First-principles data

r²SCAN predicts that SnGeSeTe (R3m) (+1.12% shear deformation between [0001] and [1-100]) has a mean electron mass of 0.20 m_e. PBE+D3(BJ) predicts that ordered MoSe1.5Te0.5 (P-3m1) (P-3m1-ordered, unlike-pair fraction 24%) has a volume of 20.7 Å³/atom. r²SCAN predicts that TaNb5N6 (P3m1) has a density of states within about 0.4 eV of the Fermi level of 0.287 states/eV per atom. GLLB-SC gives 1T-HfS2 (P-3m1) (+2% uniaxial strain along [1-100], other dimensions held) a mean electron mass of 0.64 m_e. GGA-PBEsol predicts that CuZr (Cm) (-1% biaxial strain in the (001) plane) has a density of states within about 0.2 eV of the Fermi level of 0.980 states/eV per atom. GGA-PBE gives Sc2FeO3S (P-6m2) (spins alternating (0001) planes) a density of states within about 0.4 eV of the Fermi level of 0.202 states/eV per atom and a largest spin moment on one atom of 3.419 μB. SCAN predicts that InSb (Immm) (remark: doubtful: it includes the strain energy of another functional's geometry) has an energy relative to the zinc blende structure of 140.6 meV/atom. WC gives w-boron nitride a calculated smallest direct gap of 8.293 eV. Experiment gives BN (hexagonal (layered), P63/mmc) a smallest direct gap of 6.42 eV (film, 300 K, photocurrent excitation spectroscopy). GGA-PBEsol gives Sc2BN3 (P6_3mc) a hole mass (harmonic mean over directions) of 2.562 m_e. GGA-PBE gives InPS4 (I-4) a calculated band gap of 2.33 eV. Experiment gives it a band gap of 3.44 eV. RPBE gives manganese gallate (MnGa2O4) (Fd-3m) (remark: not the ground state) a largest spin moment on one atom of 4.206 μB. Experimentally, it has an ordered moment of 3.6 μB (cubic, for Mn, 4.2 K). PET-OMAD-S (machine-learned potential) predicts that Y2AlP3 (P-6m2) has an energy of formation of -1.03 eV/atom.